r²SCAN predicts that MgZnSiO4 [Imma, orthorhombic] has a volume of 9.8 A^3/atom.

PBEsol predicts that CsNa2CuO2 [Fmmm, orthorhombic] (remark: doubtful: it relaxed to a cell whose proportions differ from the given one's by over 8%) has a volume of 17.6 A^3/atom.

r²SCAN gives BaPt2CuGa4 [R-3m, rhombohedral] a volume of 19.3 A^3/atom.

r²SCAN gives InCu5 [Pm] a volume of 13.2 A^3/atom.

HSE06 predicts that ordered ScCu2Al0.5Ga2.5 [Cmmm, orthorhombic] has a volume of 15.6 A^3/atom.

In experiments on InBr3 (C2/m), the volume is 30.33 Å³/atom (diffraction). PET-OMat-S+D3(BJ) (machine-learned potential) predicts that InBr3 [C2/m, monoclinic] has a volume of 31.5 A^3/atom.

PET-OMAD-S (machine-learned potential) gives ScRh2Si [I4/mmm, tetragonal] a volume of 14.1 A^3/atom.

optB88-vdW predicts that Rh2ZnPdBi8 [I4/mmm, tetragonal] has a volume of 28.0 A^3/atom.

PBEsol predicts that Sc2Zn3Al [P63/mmc] has a volume of 16.5 A^3/atom.

r²SCAN predicts that RuIr4 [I4/m] has a volume of 14.1 A^3/atom.

rMS-RPBEl gives Mg3Y2Cu2 [Cmmm] a volume of 22.9 A^3/atom.

PBEsol gives Cu3AgP4Se4 [Pm] a volume of 19.7 A^3/atom.

PET-OMat-S (machine-learned potential) gives Pu4BiSb3 [Pm-3m, cubic] a volume of 31.3 A^3/atom.

r²SCAN+SOC predicts that TaRh [P4/mmm, tetragonal] has a volume of 15.6 A^3/atom.

In experiments on LaInO3 (Pnma), the volume is 13.97 Å³/atom (295 K, diffraction). PET-OMat-S (machine-learned potential) predicts that LaInO3 [P2_1/m, monoclinic] has a volume of 16.8 A^3/atom.

When BaTiO3 (Pm-3m) is measured, the volume is 13.14 Å³/atom (298 K, diffraction). HSE06 predicts that cubic perovskite BaTiO3 has a volume of 12.6 A^3/atom.

PBEsol gives RbVCl6 [C2/m, monoclinic] a volume of 27.6 A^3/atom.

MACE-MPA-0+D3(BJ) (machine-learned potential) gives ordered IrSbTe0.75S0.25 [R3, rhombohedral] a volume of 21.1 A^3/atom.

r²SCAN predicts that Si7C [I-42m, tetragonal] has a volume of 17.2 A^3/atom.

In experiments on SnS (Pnma), the volume is 24.54 Å³/atom (diffraction). r²SCAN-L gives SnS [P4/nmm, tetragonal] (remark: doubtful: it relaxed to a cell whose proportions differ from the given one's by over 8%) a volume of 26.5 A^3/atom.

Experiment gives V3Si (Pm-3n) a volume of 13.03 Å³/atom (diffraction). LDA gives A15 V3Si a volume of 12.3 A^3/atom.

PET-OMAD-S (machine-learned potential) predicts that Cu3SbTe2Se2 [C2] has a volume of 24.6 A^3/atom.

LDA predicts that ordered Ba0.5Sr0.5PbO2 [Cmmm, orthorhombic] has a volume of 17.4 A^3/atom.

PET-OMAD-S (machine-learned potential) predicts that LaPd2Ga2 [P4/nmm] (remark: doubtful: it relaxed to a cell whose proportions differ from the given one's by over 8%) has a volume of 19.1 A^3/atom.